Relaxed structures from a DFT study of interstitial Mn in HfS2 (P-3m1)

They can include metastable forms and reference structures, such as a clean host or a free molecule. Learned potentials proposed many of the starting structures, and made any amorphous part.

A periodic cell (Hf18MnS36, charge +5), relaxed in HSE06:
55
Lattice="10.8913 0 0 5.4457 9.4321 0 0 0 11.7602" pbc="T T T"
Hf 9.097 3.176 0.335
S 14.544 8.467 1.349
S 3.66 2.071 1.36
S 5.514 5.249 1.358
S 12.693 5.26 1.362
S 7.336 8.446 1.355
S 10.865 8.449 1.351
S 7.216 2.091 1.452
S 10.984 2.093 1.46
S 9.105 5.355 1.455
S 5.507 1.091 4.34
S 3.654 4.254 4.34
S 12.761 7.346 4.346
S 1.816 1.101 4.361
S 9.118 1.264 4.408
S 7.458 4.138 4.415
S 10.768 4.134 4.442
S 9.114 7.328 4.37
S 5.46 7.358 4.351
Mn 9.084 3.146 5.448
Hf 3.662 0.033 5.737
Hf 5.413 3.179 5.749
Hf 1.906 3.183 5.773
Hf 7.253 6.364 5.777
Hf 10.961 6.361 5.781
Hf 5.505 9.401 5.779
Hf 12.707 9.404 5.758
Hf 3.662 6.318 5.874
S 7.458 2.222 7.073
S 10.762 2.213 7.092
S 9.103 5.107 7.106
S 3.678 2.13 7.215
S 5.516 5.24 7.217
S 12.708 5.248 7.234
S 7.299 8.421 7.223
S 10.932 8.432 7.218
S 14.55 8.465 7.221
Hf 9.108 3.183 8.749
S 1.797 1.116 10.219
S 5.511 1.112 10.212
S 9.102 7.321 10.213
S 9.104 1.185 10.282
S 3.648 4.223 10.271
S 7.377 4.176 10.287
S 10.835 4.175 10.286
S 5.473 7.374 10.268
S 12.734 7.368 10.269
Hf 3.655 0.035 11.545
Hf 0.088 0.002 11.719
Hf 1.899 3.151 11.734
Hf 5.401 3.15 11.721
Hf 3.661 6.323 11.723
Hf 7.285 6.39 11.716
Hf 10.922 6.385 11.718
Hf 12.669 9.429 11.718

A periodic cell (Hf18MnS36, charge +5, net moment 2 μB), relaxed in HSE06 with forces of up to 0.11 eV/Å left:
55
Lattice="10.8913 0 0 5.4457 9.4321 0 0 0 11.7602" pbc="T T T"
Hf 9.097 3.175 0.353
S 5.499 5.258 1.338
S 12.711 5.271 1.345
S 14.544 8.452 1.338
S 3.661 2.071 1.359
S 7.205 2.081 1.446
S 9.107 5.366 1.45
S 7.337 8.444 1.355
S 10.868 8.448 1.352
S 10.999 2.083 1.451
S 3.658 4.267 4.326
S 5.437 7.349 4.325
S 12.779 7.347 4.33
S 1.828 1.09 4.375
S 5.5 1.085 4.368
S 9.105 1.204 4.375
S 7.393 4.162 4.369
S 10.824 4.167 4.376
S 9.109 7.34 4.378
Mn 9.108 3.175 5.64
Hf 1.886 3.214 5.736
Hf 5.441 3.216 5.722
Hf 7.232 6.331 5.731
Hf 10.976 6.336 5.738
Hf 5.46 9.408 5.736
Hf 12.752 9.411 5.734
Hf 3.667 0.028 5.799
Hf 3.662 6.322 5.881
S 3.669 2.16 7.199
S 7.411 2.197 7.153
S 10.801 2.192 7.158
S 9.101 5.142 7.163
S 5.503 5.252 7.23
S 12.713 5.26 7.234
S 7.264 8.402 7.205
S 10.953 8.408 7.212
S 14.551 8.447 7.234
Hf 9.101 3.182 8.765
S 1.802 1.111 10.219
S 5.509 1.104 10.21
S 9.105 7.324 10.211
S 5.485 7.374 10.249
S 12.723 7.372 10.247
S 9.107 1.185 10.303
S 3.654 4.219 10.258
S 7.378 4.175 10.306
S 10.834 4.172 10.305
Hf 3.66 0.031 11.549
Hf 5.407 3.146 11.718
Hf 1.9 3.152 11.73
Hf 3.659 6.331 11.689
Hf 7.289 6.388 11.714
Hf 10.921 6.383 11.716
Hf 5.533 9.431 11.716
Hf 12.672 9.427 11.714

A periodic cell (Hf18MnS36, charge +5, net moment 4 μB), relaxed in HSE06 with forces of up to 0.14 eV/Å left:
55
Lattice="10.8913 0 0 5.4457 9.4321 0 0 0 11.7602" pbc="T T T"
Hf 3.681 0.033 0.01
Hf 7.253 0.034 0.023
Hf 1.865 3.158 0.008
Hf 9.059 3.155 0.004
Hf 3.663 6.241 0.028
Hf 7.262 6.249 0.007
Hf 5.46 3.144 0.084
Hf 10.909 6.286 0.06
S 10.903 2.006 1.403
S 7.185 8.437 1.412
S 14.65 8.444 1.437
S 3.627 2.088 1.483
S 7.3 2.091 1.487
S 9.071 5.232 1.467
S 12.736 5.228 1.478
S 5.47 5.259 1.493
S 10.903 8.402 1.471
Mn 0.004 0.002 2.936
S 1.692 0.992 4.436
S 5.437 1.034 4.401
S 3.606 4.206 4.396
S 7.271 4.204 4.405
S 10.87 4.178 4.38
S 9.041 7.345 4.386
S 12.713 7.349 4.391
S 9.156 0.999 4.462
S 5.438 7.431 4.471
Hf 5.434 3.149 5.813
Hf 12.676 3.195 5.845
Hf 10.881 6.292 5.79
Hf 9.088 9.401 5.85
Hf 9.079 3.188 5.867
Hf 7.282 6.281 5.869
Hf 14.476 6.278 5.865
Hf 12.659 9.405 5.863
Hf 16.306 9.423 6.192
S 3.591 2.094 7.221
S 7.259 2.091 7.247
S 5.43 5.245 7.25
S 9.087 5.255 7.289
S 12.666 5.254 7.279
S 10.872 8.364 7.28
S 10.889 2.181 7.361
S 14.426 8.343 7.379
S 7.327 8.355 7.365
S 1.915 1.093 10.253
S 9.014 1.081 10.268
S 7.254 4.181 10.345
S 5.451 7.255 10.273
S 5.469 1.072 10.353
S 3.674 4.182 10.354
S 10.912 4.19 10.383
S 9.084 7.346 10.388
S 12.75 7.342 10.411
Hf 0.036 0.014 11.441

A periodic cell (Hf18MnS36, charge +4, net moment 3 μB), relaxed in DD-RSH-CAM:
55
Lattice="10.8913 0 0 5.4457 9.4321 0 0 0 11.7602" pbc="T T T"
Hf 9.093 3.174 0.347
S 5.501 5.254 1.348
S 12.706 5.265 1.347
S 14.544 8.455 1.345
S 3.657 2.066 1.36
S 7.205 2.084 1.444
S 9.102 5.361 1.447
S 7.337 8.446 1.354
S 10.86 8.449 1.355
S 10.991 2.088 1.451
S 9.111 1.119 4.323
S 7.332 4.207 4.316
S 10.89 4.206 4.326
S 3.662 4.28 4.336
S 5.43 7.343 4.334
S 12.789 7.341 4.341
S 1.834 1.089 4.37
S 5.495 1.084 4.371
S 9.113 7.352 4.374
Mn 9.11 3.177 5.594
Hf 1.902 3.201 5.736
Hf 5.439 3.204 5.728
Hf 7.243 6.348 5.733
Hf 10.976 6.351 5.74
Hf 5.478 9.407 5.736
Hf 12.745 9.413 5.739
Hf 3.66 0.031 5.818
Hf 3.667 6.321 5.923
S 3.671 2.158 7.214
S 7.387 2.182 7.173
S 10.824 2.182 7.171
S 5.519 5.248 7.244
S 9.105 5.163 7.172
S 12.705 5.249 7.245
S 7.271 8.402 7.219
S 10.947 8.407 7.219
S 14.559 8.459 7.249
Hf 9.104 3.177 8.757
S 1.794 1.11 10.212
S 5.512 1.108 10.207
S 9.098 7.321 10.207
S 9.102 1.183 10.295
S 3.649 4.22 10.257
S 7.375 4.175 10.298
S 10.832 4.175 10.299
S 5.484 7.378 10.251
S 12.723 7.371 10.255
Hf 3.655 0.035 11.535
Hf 5.4 3.149 11.722
Hf 1.897 3.15 11.73
Hf 3.662 6.328 11.691
Hf 7.283 6.388 11.717
Hf 10.918 6.385 11.719
Hf 5.528 9.43 11.719
Hf 12.668 9.423 11.721

A periodic cell (Hf18MnS36, charge +3, net moment 4 μB), relaxed in DD-RSH-CAM:
55
Lattice="10.8913 0 0 5.4457 9.4321 0 0 0 11.7602" pbc="T T T"
Hf 5.432 3.204 0.046
Hf 10.886 6.348 0
S 7.195 8.479 1.345
S 3.603 2.139 1.437
S 7.267 2.136 1.44
S 10.882 2.073 1.355
S 5.435 5.327 1.432
S 9.05 5.298 1.418
S 12.712 5.298 1.424
S 10.88 8.461 1.419
S 14.574 8.478 1.352
Mn 10.893 0.019 2.933
S 10.906 4.146 4.431
S 3.628 4.176 4.441
S 7.292 4.175 4.448
S 9.073 7.335 4.426
S 12.739 7.332 4.428
S 1.766 0.994 4.515
S 5.462 1.011 4.45
S 9.148 0.994 4.52
S 5.458 7.399 4.511
Hf 10.909 6.268 5.819
Hf 5.454 3.127 5.866
Hf 1.83 3.152 5.909
Hf 9.1 3.155 5.908
Hf 3.613 6.249 5.897
Hf 7.303 6.261 5.891
Hf 9.11 9.4 5.905
Hf 12.689 9.392 5.91
Hf 5.452 9.417 6.204
S 3.642 2.076 7.311
S 7.276 2.076 7.306
S 5.462 5.233 7.297
S 9.111 5.238 7.318
S 12.694 5.238 7.321
S 10.902 8.334 7.324
S 10.908 2.151 7.414
S 7.336 8.33 7.402
S 14.473 8.326 7.404
S 1.868 1.145 10.225
S 9.004 1.141 10.225
S 5.433 7.32 10.213
S 5.44 1.138 10.302
S 3.647 4.234 10.305
S 7.23 4.234 10.307
S 10.879 4.241 10.33
S 9.065 7.397 10.318
S 12.698 7.397 10.315
Hf 10.888 0.054 11.423
Hf 3.655 0.078 11.717
Hf 7.23 0.07 11.722
Hf 9.037 3.212 11.735
Hf 12.728 3.224 11.73
Hf 7.242 6.318 11.717
Hf 14.51 6.322 11.717

A periodic cell (Hf18MnS36, charge +2, net moment 5 μB), relaxed in DD-RSH-CAM with forces of up to 0.13 eV/Å left:
55
Lattice="10.8913 0 0 5.4457 9.4321 0 0 0 11.7602" pbc="T T T"
Hf 10.889 6.337 0
Hf 5.454 3.182 0.059
S 7.203 8.46 1.342
S 14.587 8.462 1.344
S 3.615 2.117 1.442
S 7.288 2.117 1.447
S 10.895 2.062 1.351
S 5.451 5.312 1.436
S 9.072 5.272 1.425
S 12.717 5.28 1.422
S 10.902 8.443 1.427
Mn 10.893 0.02 2.933
S 5.444 1.033 4.441
S 3.618 4.194 4.444
S 7.273 4.196 4.442
S 10.89 4.161 4.422
S 9.053 7.352 4.424
S 12.728 7.352 4.422
S 1.752 1.012 4.524
S 9.137 1.013 4.523
S 5.444 7.411 4.517
Hf 10.893 6.284 5.806
Hf 5.449 3.141 5.866
Hf 9.077 3.178 5.899
Hf 12.705 3.178 5.903
Hf 7.29 6.27 5.892
Hf 14.489 6.266 5.895
Hf 9.108 9.419 5.902
Hf 12.667 9.416 5.901
Hf 16.329 9.427 6.209
S 3.624 2.095 7.3
S 7.268 2.091 7.299
S 5.443 5.246 7.294
S 9.102 5.257 7.312
S 12.678 5.259 7.315
S 10.891 8.344 7.316
S 10.891 2.17 7.398
S 7.327 8.348 7.394
S 14.451 8.345 7.395
S 1.891 1.126 10.234
S 9.013 1.124 10.229
S 5.451 7.302 10.232
S 5.451 1.124 10.308
S 3.665 4.212 10.316
S 7.241 4.214 10.313
S 10.894 4.228 10.336
S 9.075 7.381 10.32
S 12.712 7.383 10.325
Hf 10.9 0.048 11.418
Hf 3.677 0.051 11.724
Hf 7.234 0.056 11.724
Hf 1.851 3.206 11.733
Hf 9.048 3.198 11.736
Hf 7.272 6.293 11.725
Hf 14.52 6.299 11.723

A periodic cell (Hf18MnS36, charge +1, net moment 4 μB), relaxed in DD-RSH-CAM with forces of up to 0.11 eV/Å left:
55
Lattice="10.8913 0 0 5.4457 9.4321 0 0 0 11.7602" pbc="T T T"
Hf 10.915 6.287 0.006
Hf 5.48 3.141 0.053
S 10.911 2.031 1.36
S 3.64 2.083 1.443
S 9.082 5.225 1.423
S 12.746 5.23 1.423
S 5.471 5.264 1.448
S 7.231 8.416 1.366
S 10.92 8.391 1.424
S 14.603 8.42 1.371
S 7.312 2.076 1.454
Mn 5.462 9.423 2.933
S 5.45 1.023 4.442
S 10.899 4.147 4.417
S 3.624 4.184 4.444
S 7.288 4.188 4.442
S 9.058 7.337 4.417
S 12.731 7.332 4.422
S 1.766 0.996 4.494
S 9.14 0.999 4.499
S 5.458 7.383 4.506
Hf 10.894 6.27 5.813
Hf 1.823 3.148 5.897
Hf 5.455 3.127 5.86
Hf 9.086 3.154 5.898
Hf 7.297 6.259 5.902
Hf 14.5 6.258 5.901
Hf 9.106 9.404 5.899
Hf 12.685 9.398 5.895
Hf 5.45 9.41 6.161
S 3.636 2.081 7.308
S 7.274 2.071 7.303
S 5.449 5.228 7.306
S 9.105 5.231 7.316
S 12.686 5.233 7.316
S 10.896 8.336 7.318
S 10.898 2.14 7.389
S 7.322 8.333 7.394
S 14.473 8.335 7.397
S 1.901 1.082 10.23
S 9.048 1.08 10.231
S 5.472 7.274 10.238
S 5.472 1.078 10.306
S 3.686 4.179 10.312
S 7.266 4.183 10.309
S 10.918 4.185 10.321
S 9.096 7.342 10.324
S 12.734 7.336 10.32
Hf 0.03 0.006 11.464
Hf 3.686 0.016 11.731
Hf 7.263 0.014 11.728
Hf 1.869 3.157 11.725
Hf 9.071 3.153 11.725
Hf 3.655 6.266 11.73
Hf 7.284 6.26 11.728

A periodic cell (Hf18MnS36, charge +5), relaxed in DD-RSH-CAM with forces of up to 0.10 eV/Å left:
55
Lattice="10.8913 0 0 5.4457 9.4321 0 0 0 11.7602" pbc="T T T"
Hf 9.094 3.174 0.34
S 5.492 5.252 1.335
S 12.713 5.268 1.342
S 14.54 8.441 1.334
S 3.66 2.07 1.359
S 7.332 8.434 1.363
S 10.87 8.438 1.353
S 7.201 2.075 1.451
S 10.992 2.08 1.464
S 9.103 5.359 1.47
S 3.658 4.263 4.33
S 5.445 7.383 4.335
S 12.784 7.376 4.328
S 1.836 1.095 4.38
S 5.49 1.087 4.372
S 9.123 1.219 4.404
S 7.356 4.188 4.365
S 10.873 4.197 4.361
S 9.114 7.364 4.374
Mn 9.107 3.18 5.602
Hf 1.865 3.221 5.74
Hf 5.455 3.223 5.73
Hf 7.237 6.316 5.71
Hf 10.98 6.32 5.715
Hf 0.019 0.01 5.773
Hf 3.661 0.038 5.819
Hf 7.308 0.01 5.752
Hf 3.661 6.33 5.852
S 9.119 5.111 7.12
S 3.667 2.171 7.21
S 7.379 2.192 7.179
S 10.84 2.188 7.197
S 5.502 5.268 7.227
S 12.72 5.269 7.232
S 7.281 8.391 7.216
S 10.947 8.404 7.209
S 14.554 8.45 7.241
Hf 9.099 3.161 8.709
S 1.802 1.1 10.217
S 5.499 1.09 10.205
S 9.102 7.319 10.211
S 5.491 7.371 10.249
S 12.709 7.363 10.244
S 9.108 1.174 10.309
S 3.646 4.204 10.253
S 7.377 4.173 10.305
S 10.83 4.164 10.308
Hf 3.655 0.024 11.564
Hf 0.082 0.001 11.72
Hf 1.885 3.142 11.729
Hf 5.417 3.139 11.709
Hf 3.657 6.324 11.677
Hf 7.293 6.372 11.717
Hf 10.909 6.365 11.717
Hf 12.674 9.43 11.707

A periodic cell (Hf18MnS36, charge +5, net moment 2 μB), relaxed in DD-RSH-CAM:
55
Lattice="10.8913 0 0 5.4457 9.4321 0 0 0 11.7602" pbc="T T T"
Hf 9.098 3.17 0.35
S 5.499 5.253 1.349
S 14.543 8.447 1.338
S 3.659 2.068 1.363
S 7.205 2.076 1.445
S 12.707 5.264 1.356
S 7.336 8.442 1.359
S 10.868 8.444 1.354
S 10.997 2.082 1.457
S 9.107 5.362 1.452
S 9.109 1.132 4.327
S 7.326 4.211 4.309
S 10.886 4.208 4.325
S 3.658 4.277 4.339
S 12.783 7.348 4.34
S 5.431 7.351 4.334
S 1.842 1.09 4.381
S 5.49 1.083 4.369
S 9.114 7.353 4.373
Mn 9.106 3.181 5.581
Hf 1.895 3.211 5.747
Hf 5.439 3.21 5.732
Hf 7.237 6.349 5.733
Hf 10.975 6.355 5.745
Hf 5.472 9.413 5.745
Hf 12.742 9.422 5.743
Hf 3.668 0.025 5.81
Hf 3.662 6.328 5.909
S 9.104 5.155 7.147
S 3.669 2.159 7.209
S 7.386 2.186 7.158
S 10.827 2.184 7.162
S 5.513 5.255 7.238
S 12.706 5.261 7.248
S 7.272 8.404 7.215
S 10.953 8.406 7.225
S 14.552 8.462 7.249
Hf 9.099 3.182 8.759
S 1.801 1.112 10.219
S 5.509 1.104 10.21
S 9.105 7.317 10.214
S 12.726 7.364 10.247
S 9.106 1.179 10.291
S 3.651 4.214 10.258
S 7.375 4.173 10.3
S 10.835 4.171 10.298
S 5.477 7.368 10.255
Hf 3.658 0.029 11.552
Hf 1.897 3.149 11.733
Hf 5.404 3.144 11.721
Hf 3.656 6.319 11.692
Hf 7.286 6.385 11.718
Hf 10.924 6.378 11.718
Hf 5.533 9.43 11.718
Hf 12.672 9.422 11.713

A periodic cell (Hf18MnS36, charge +5, net moment 4 μB), relaxed in DD-RSH-CAM:
55
Lattice="10.8913 0 0 5.4457 9.4321 0 0 0 11.7602" pbc="T T T"
Hf 5.46 3.157 0.029
Hf 10.902 6.306 0.023
S 10.908 2.041 1.35
S 3.63 2.104 1.434
S 7.292 2.098 1.436
S 12.741 5.245 1.426
S 5.458 5.272 1.438
S 9.07 5.253 1.433
S 7.21 8.437 1.355
S 10.902 8.421 1.433
S 14.602 8.429 1.354
Mn 0.002 0.002 2.937
S 5.438 1.015 4.44
S 3.601 4.188 4.447
S 7.271 4.183 4.44
S 10.883 4.164 4.435
S 9.05 7.337 4.437
S 12.711 7.333 4.44
S 1.739 1.008 4.519
S 9.132 1 4.518
S 5.433 7.396 4.523
Hf 5.44 3.129 5.85
Hf 10.881 6.279 5.845
Hf 9.074 3.165 5.905
Hf 12.688 3.165 5.912
Hf 7.277 6.266 5.904
Hf 14.484 6.266 5.914
Hf 9.088 9.406 5.905
Hf 12.666 9.403 5.906
Hf 16.324 9.419 6.205
S 3.625 2.093 7.304
S 7.25 2.086 7.308
S 5.434 5.217 7.303
S 9.081 5.241 7.334
S 12.673 5.247 7.338
S 10.879 8.354 7.336
S 10.879 2.164 7.413
S 7.322 8.335 7.408
S 14.439 8.339 7.41
S 1.903 1.095 10.221
S 9.019 1.101 10.226
S 5.461 7.272 10.22
S 5.462 1.082 10.297
S 3.667 4.189 10.296
S 7.26 4.195 10.3
S 10.908 4.218 10.33
S 12.716 7.343 10.329
S 9.092 7.353 10.327
Hf 0.017 0.017 11.429
Hf 3.675 0.036 11.729
Hf 7.253 0.029 11.728
Hf 1.857 3.167 11.719
Hf 9.064 3.17 11.73
Hf 3.653 6.271 11.722
Hf 7.267 6.272 11.729
